First-principles data

crystal	symmetry	case	theory	result	experimental value
tetragonal GaBAs2	#115	at 12 GPa	PBE0-1/3	computed smallest direct gap 2.420 eV	-
SrWO4	Cmc21	-	HSE06	computed smallest direct gap 3.900 eV	-
orthorhombic Cs2AgTaSe4 (cesium silver tantalum selenide)	#70	-	rVV10	computed smallest direct gap 2.213 eV	-
monoclinic HgLi2GeS2Te2	#5	-	r2SCAN	computed smallest direct gap 1.321 eV	-
gittinsite (ZrCaSi2O7)	-	-	PBE0	computed smallest direct gap 7.371 eV	-
rhombohedral Ba2GeI6	#166	-	HSE06+D3(BJ)	computed smallest direct gap 2.475 eV; hole mass (harmonic mean over directions) 1.115 m_e; shear modulus (Hill average) 6.95 GPa; Young's modulus (Hill average) 17.95 GPa; elastic constant C11 25.11 GPa; elastic constant C12 7.90 GPa	-
rhombohedral Cs3Au3P2 (cesium gold phosphide)	#166	+2.25% axial strain in the [11-20] direction	SCAN+rVV10	computed smallest direct gap 1.403 eV	-
tetragonal Al2InP2As	#119	-	HSE06	computed smallest direct gap 2.508 eV	-
rhombohedral BeMg2Zn2Te5 (beryllium magnesium zinc telluride)	#160	+2.4% axial strain in the [1-100] direction	DSH	computed smallest direct gap 3.026 eV	-
orthorhombic Sn2F3Br	#63	-	HSE06	computed smallest direct gap 3.448 eV	-
pyrite-type MgO2	-	-	HSE06	computed smallest direct gap 6.328 eV	MgO2 (Pa-3): optical gap 4.41 eV (nanostructure, UV-Vis absorption)
rhombohedral YLuO3 (yttrium lutetium oxide)	#155	fixed YScO3 cell	optB88-vdW	computed smallest direct gap 4.525 eV	-
SnGeBi2Te5	R3m	+0.8% uniaxial strain along [1-100]	HSE06	computed smallest direct gap 0.440 eV	-
hexagonal LiIO3	-	at 10 GPa	AM05	computed smallest direct gap 2.392 eV	-
Cs2AuBr	P4/mmm	on the lattice of Cs2AuCl	HSE06	computed smallest direct gap 3.214 eV	-
BaP	Immm	-	HSE06	computed smallest direct gap 1.066 eV	-